With HSE06, we obtain for CaGeSe$_2$ (space group Fd$\bar{3}$m, #227) a computed band gap of 2.4 eV.
Calculations on CaAsS3 (space group R-3) with rev-vdW-DF2 yield an E$_f$ of -0.9 eV/atom.
Calculations on Ni3In2Sn3 (space group R-3m) with MACE-MPA-0 (machine-learned potential) yield a mean atomic volume of 20 Å3/atom.
Calculations on Fe3Ga2Si4 (space group Cmcm) with r²SCAN+rVV10 yield a DOS near E$_F$ (about ±0.4 eV) of 0.311 states/eV per atom.
With GW (G0W0@PBE), we obtain for InGa2Al3N6 (space group P3m1) (-2.25% biaxial strain in the (0001) plane) a computed lowest direct band-gap energy E$_{dir}$ of 2.128 eV.
With MACE-MPA-0 (machine-learned potential), we obtain for FeSi2 (space group Fm-3m) (+0.5% biaxial strain in the (111) plane) a strain energy per atom of 0.414 meV per atom and a half-trace of the in-plane stress tensor (compression negative) of 1.020 GPa.
Calculations on ScInPbCl6 (space group P312) with HSE06 yield a mean atomic volume of 33 Å3/atom.
Calculations on vanadium monoselenide (space group P6$_3$/mmc, #194) with HSE06 (remark: not the ground state) yield a maximum local spin moment of 2.733 Bohr magnetons.
Calculations on VMnFeIn (space group F-43m) with MS-PBEl (remark: doubtful) yield a mean atomic volume of 15 Å3/atom.
Calculations on BaCaNH (space group P6$_3$mc, #186) (+1.2% axial strain in the [0001] direction) with HSE06 yield an a-axis length of 4.285 Å, a unit-cell edge length c of 9.798 Å, a ρ of 4.101 g cm⁻³, a mean nearest-neighbour (NN) spacing of 2.428 Å, a min. Ba–1NN distance of 2.483 Å and a mean transverse normal strain of -0.221 %.
With PET-OMat-S (machine-learned potential), we obtain for LiVPtZn (space group F$\bar{4}$3m, #216) a minimum optical phonon frequency ω$_{min}$ at the Γ point (imaginary modes negative) of 184.3 1/cm.
With GGA-PBEsol, we obtain for Y5ScSb6 (space group C2/m) (-1.5% biaxial strain in the (001) plane) a DOS near E$_F$ (about ±0.4 eV) of 0.179 states/eV per atom, a strain energy per atom of 3.579 meV per atom and a half-trace of the in-plane stress tensor (compression negative) of -1.412 GPa.
With GGA-PBEsol, we obtain for Ag5FCl4 (space group I4/mmm) a mean atomic volume of 20 Å3/atom.
Experiment gives Ni3In (P63/mmc) at ambient pressure a band gap of 0 eV (a metal, no gap). With LDA, we obtain for D019 Ni$_3$In (under 4 GPa pressure) a computed band gap of 0.0 eV.
With EAM (force field), we obtain for Au$_6$Al (space group R$\bar{3}$, #148) (remark: doubtful: it relaxed to a cell whose proportions differ from the given one's by over 8%) a minimum optical phonon frequency ω$_{min}$ at the Γ point (imaginary modes negative) of 25.75 1/cm.
Calculations on FrRb$_2$VTe$_4$ (space group I$\bar{4}$2m, #121) with r²SCAN yield a CBM effective mass of 1.05 m_0.